## monoclinic RbSnInBr₄Cl₂ (C2), -2.4% biaxial strain parallel to (001)
DFT (PBEsol) results
computed band gap: 2.01 eV

## monoclinic K₂PdS₃ (C2/m)
GW (G0W0 from r2SCAN) results
computed band gap: 1.65 eV

## trigonal LaInAlGe₂ (P3m1)
hybrid DFT (HSE06) results
computed band gap: 0.00 eV

## orthorhombic Sc₄BiSb₃ (Cmmm)
hybrid DFT (HSE06) results
computed band gap: 0.00 eV

## monoclinic scheelite VBiO₄
DFT (LDA) results
computed band gap: 2.19 eV

## monoclinic ScBiSb₂Se₂Te₄ (Pm), +1.5% biaxial strain in (010), no Poisson relaxation
HSE06+D3(BJ) results
computed band gap: 1.03 eV

## cubic Ni₄Sn₅Ge₃ (P4̄3m)
hybrid DFT (HSE06) results
computed band gap: 0.00 eV

## orthorhombic calcium fluoride (CaF₂) (Pnnm)
mTASK results
computed band gap: 11.76 eV
measured: CaF2 (Fm-3m): optical gap 11.2 eV (VUV reflectance)

## monoclinic TaSn₃S₅Te₂Se (Pm)
hybrid DFT (HSE06) results
computed band gap: 0.00 eV

## hexagonal zinc(II) sulfide, [0001], [112̄0] shear strain component = +2.25%
AM05 results
computed band gap: 2.16 eV
measured: unstrained ZnS (2H, P63mc): band gap 3.91 eV (2 K, gap at Gamma)

## rhombohedral V₃Mo₃Sn₂ (R32), same cell size and shape as V₃Mo₃Ge₂
HSEsol results
computed band gap: 0.00 eV

## CaSn2 (P-3m1), +4.5% uniaxial strain along [11-20], other dimensions held
hybrid DFT (HSE06) results
computed band gap: 0.00 eV